DFT results

| Formula | Symmetry | Method | Volume [Å^3/atom] | lab value |
|---|---|---|---|---|
| monoclinic Ni2Co2Ti3ZrGe4 | Pm | PBEsol | 14 | - |
| tetragonal Ga4NbTiV4 | P4/m | PBEsol | 15 | - |
| CdSnAs2 | P-4m2 | SevenNet-0 (machine-learned potential) | 30 | - |
| monoclinic Sc6GeS5 | C2/m | SevenNet-0 (machine-learned potential) | 18 | - |
| tetragonal Pt2OCl2 | I4_1/amd | HSE06 | 21 | - |
| Pd6TeSe7 | Cm | rVV10 | 21 | - |
| YSeF | P63/mmc | PET-MAD-S 1.6 (machine-learned potential) | 18 | YSeF (Pnma): volume = 21.28 Å³/atom (diffraction) |
| cubic platinic oxide | Pa-3 | PBEsol | 10 | - |
| Ca5Pt2 | C2/c | PBEsol | 28 | - |
| CdMg3Zn2O6 | Cm | PBEsol | 13 | - |
| rhombohedral Ta3Sr3BaNaO12 | R-3m | MACE-MPA-0 (machine-learned potential) | 14 | - |
| trigonal Ni3Pd4Co | P3m1 | r2SCAN | 13 | - |
| orthorhombic Ni3Co5 | Cmmm | MACE-MPA-0 (machine-learned potential) | 11 | - |
| orthorhombic Zr2Hf6Ti | Amm2 | PET-OMAD-S (machine-learned potential) | 21 | - |
| hexagonal In3RuY2 | P6_3/mmc | PBEsol | 22 | - |
| SiBiTe3 | P-31m | HSE06+D3(BJ) | 31 | - |